Simulation summary

With MACE-MPA-0 (machine-learned potential), we obtain for MgCu2TiSe4 (I-4) a bulk modulus K of 53 GPa. Calculations on Pt3Ni3Mg2 (Pmmm, #47) with DFT (PBEsol) yield a bulk modulus K of 178 GPa. With DFT (PBEsol), we obtain for Ba3ScO (Pm-3m, #221) a bulk modulus K of 29 GPa. Calculations on Hf2BAs (Cmcm, #63) with DFT (PBEsol) yield a bulk modulus K of 144 GPa. Calculations on Mg4Sc2N (I4/mmm, #139) with PET-OMat-S (machine-learned potential) yield a bulk modulus K of 54 GPa. With SevenNet-l3i5 (machine-learned potential), we obtain for Zr3CrSi4C8 (P1, #1) a bulk modulus K of 181 GPa. With PET-OMat-S (machine-learned potential), we obtain for Pd3Mg7 (Im-3m, #229) a bulk modulus K of 58 GPa. Calculations on TiAgSi2 (P4/nmm, #129) with r2SCAN meta-GGA yield a bulk modulus K of 128 GPa. Calculations on BaCuBi (P6_3/mmc, #194) with MACE-MPA-0 (machine-learned potential) yield a bulk modulus K of 39 GPa. With PET-MAD-S 1.6+D3(BJ) (machine-learned potential), we obtain for C14H4Br6N4 (P-1, #2) a bulk modulus K of 12 GPa. Calculations on Lu4P3Bi (Pm-3m, #221) with DFT (PBEsol) yield a bulk modulus K of 85 GPa. Calculations on Cu3NbSeTe3 (R3m) with r2SCAN meta-GGA yield a bulk modulus K of 35 GPa. With PET-OMat-S (machine-learned potential), we obtain for GaVSe4 (P-1) a bulk modulus K of 49 GPa. With GFN1-xTB (tight binding), we obtain for In2Ga5N7 (R3m, #160) a bulk modulus K of 92 GPa. Calculations on Mn3Co2PtNi2 (Fmmm) with DFT (PBEsol) (remark: doubtful) yield a bulk modulus K of 214 GPa. Calculations on epsilon-iron monosilicide with HSE06 hybrid DFT yield a bulk modulus K of 258 GPa. In experiments on it, the bulk modulus is 176 GPa (B20, single crystal, single-crystal X-ray diffraction). Calculations on MnFe3Ni8 (Fmmm, #69) with MACE-MPA-0 (machine-learned potential) yield a bulk modulus K of 186 GPa. Calculations on Zr3SiP (Cmcm, #63) with PET-MAD-S 1.6 (machine-learned potential) (remark: doubtful: it relaxed to a cell whose proportions differ from the given one's by over 8%) yield a bulk modulus K of 119 GPa. Calculations on Li2YScSe4 (P2/m, #10) with r2SCAN meta-GGA yield a bulk modulus K of 47 GPa. Calculations on ReCo3 (P63/mmc) with DFT (PBEsol) yield a bulk modulus K of 315 GPa. With PET-OMat-S (machine-learned potential), we obtain for CoAu2CuSn2 (C2/m, #12) a bulk modulus K of 96 GPa. With PET-OMat-S (machine-learned potential), we obtain for Fe2Mn7 (P-62m) a bulk modulus K of 166 GPa. Calculations on Sc4SbS3 (Pmm2, #25) with MACE-MPA-0 (machine-learned potential) yield a bulk modulus K of 74 GPa. Calculations on Nb8Mn (I4/mmm) with DFT (PBEsol) yield a bulk modulus K of 191 GPa. Calculations on CoAuSn6 (R-3) with SevenNet-0 (machine-learned potential) yield a bulk modulus K of 62 GPa. Calculations on AuCu5Sn2 (Pmm2, #25) with SevenNet-l3i5 (machine-learned potential) yield a bulk modulus K of 101 GPa. Calculations on Pt3Ni5 (I-4m2) with MACE-MPA-0 (machine-learned potential) yield a bulk modulus K of 218 GPa. With DFT (PBEsol), we obtain for Ag7Cd (Fm-3m, #225) a bulk modulus K of 113 GPa. With PBEsol+D3(BJ), we obtain for Ca2PbI6 (P-31m, #162) a bulk modulus K of 21 GPa. With DFT (PBEsol), we obtain for Pd2InTe (P-6m2, #187) a bulk modulus K of 115 GPa. Calculations on TaNi7 (P-6m2) with HSE06 hybrid DFT yield a bulk modulus K of 223 GPa. With DFT (PBEsol), we obtain for SrMnSn3 (Pm-3m, #221) (remark: not the ground state) a bulk modulus K of 51 GPa.